DFT results

[DFT-r2SCAN] Al5Ga (space group Cmmm): average DOS within approximately ±0.2 eV of the Fermi level = 0.380 states/eV per atom
[HISS] HfS2 (space group I4/m), on the lattice of TiS2: computed electronic band gap = 1.5 eV [measured: unstrained HfS2 (P-3m1): band gap 1.96 eV (indirect)]
[PET-OMat-S (machine-learned potential)] MgSc3Co2 (space group P4/mmm): E_form = -0.3 eV per atom
[DFT-PBEsol] Cs6OTe2 (space group P-3m1): atomic volume = 41 Å³/atom
[DFT-PBEsol] FeSi-type RuGe, +1.5% (111) biaxial strain: lowest zone-center optical phonon frequency (negative if imaginary) = 115.7 1/cm
[HSE06+D3(BJ)] Sb4S5 (space group P21): computed electronic band gap = 2.1 eV
[DFT-r2SCAN] In6PAs5 (space group P-4m2): mass density = 5.406 g/cm3, avg. NN distance r_NN = 2.626 angstrom, a = 4.298 angstrom, c = 18.20 angstrom, mean bond length between the In site and its 4 nearest neighbours = 2.630 angstrom
[B3LYP] boron nitride (space group Fmm2), shear strain of +6.75% between the [001] and [100] directions: computed electronic band gap = 5.1 eV [measured: unstrained BN (hexagonal, P63/mmc): band gap 6.4 eV (approximate)]
[DFT-r2SCAN] ordered InP0.2As0.2Sb0.6 (space group R3m): a = 4.483 angstrom, c = 54.99 angstrom, mass density = 5.441 g/cm3, avg. NN distance r_NN = 2.696 angstrom
[HSE06+BSE] lithium aluminum selenide (space group I-42d): index of refraction at 589 nm (excitons included) = 2.424
[DFT (LDA)] Lu2Hf2O5Se2 (space group I4/mmm): direction-averaged hole mass m_h (harmonic mean) = 0.447 mₑ
[DFT-PBEsol] Y2MnFe3Al4C2 (space group Fmmm): mass density = 5.480 g/cm3, avg. NN distance r_NN = 2.213 angstrom, a = 7.673 angstrom, lattice parameter b = 7.691 angstrom, c = 10.93 angstrom, average distance between Mn and its 2 nearest neighbours = 1.913 angstrom
[DFT-PBEsol] SrLuAuS3 (space group Cmcm): E_form = -1.6 eV per atom
[WC] RbTlPb2Cl6 (space group R3): direction-averaged hole mass m_h (harmonic mean) = 0.437 mₑ
[DFT-PBEsol] WMo2 (space group P-1): lowest zone-center optical phonon frequency (negative if imaginary) = 123.3 1/cm
[DFT-HSE06] MoAl (space group Fd-3m): lowest zone-center optical phonon frequency (negative if imaginary) = 184.0 1/cm
[DFT-r2SCAN] Ag2ZnGeSeTe3 (space group Cm), cell parameters taken from Ag2CdGeSeTe3: computed electronic band gap = 0.0 eV
[EAM (force field)] TiCu3 (space group Pmmn), under uniaxial strain of -3% in the [010] direction: elastic strain energy = 1.182 meV per atom, tension-positive uniaxial stress = -1.404 GPa
[MS-PBEl] AgBGeO4 (space group I-4): E_form = -1.5 eV per atom
[DFT-HSE06] Pb2Sb2O7 (space group C2/m): lowest zone-center optical phonon frequency (negative if imaginary) = 48.64 1/cm
[DFT-r2SCAN] KAuSe2 (space group P4/mbm): atomic volume = 28 Å³/atom [measured: volume 27.16 Å³/atom (diffraction)]
[PET-OMat-S (machine-learned potential)] HfMoV4 (space group F-43m) (remark: without LO-TO splitting): highest phonon wavenumber at q = 0 (without LO–TO splitting) = 338 1/cm
[PBE0] Cd2Pb3S2Te3 (space group R3m): computed electronic band gap = 1.4 eV
[DFT-HSE06] Mg2InN (space group R-3m): bulk modulus = 65 GPa